First-principles data

[r2SCAN+rVV10] FeCoNi (11-20) surface (P3m1), d_slab = 6.3 Å: net magnetic moment = 1.9 μB/atom
[PBEsol] InAlN2 (I-42d), neutral Al-on-In antisite, 32-atom cell: computed widest gap near the Fermi level = 1.500 eV, computed gap between filled and empty levels = 1.500 eV; vs measured: Al0.5In0.5N (alloy, wurtzite, P63mc): optical gap = 2.56 eV (film, sputtered on sapphire, degenerate n-type 10^20-10^21 cm-3, Burstein-Moss shifted)
[PBE] hexagonal delafossite ScCuO2 (11-20) surface, d_slab = 6.4 Å: electron affinity = 2.1 eV
[PBE] InGaAlP3 (Imm2), (010) surface, 6.0 Å film: electron affinity = 4.8 eV
[r2SCAN+D3(BJ)] BiSbSeTe2 (P2_1/m), 2D slab, layer count 2: ionization energy = 5.1 eV
[PBE] ZrO2 (P42/nmc), (100) surface, 12.7 Å film: electron affinity = 2.2 eV; vs measured: ZrO2 (phase not stated): electron affinity = 2.5 eV
[rSCAN] ordered Ga0.4Al0.6As (100) surface (I-4m2), d_slab = 6.1 Å: ionization energy = 5.5 eV
[SevenNet-0+D3(BJ) (machine-learned potential)] AgInS2 (Ama2): volume = 24 Å³/atom; vs measured: AgInS2 (R-3m): volume = 19.76 Å³/atom (diffraction)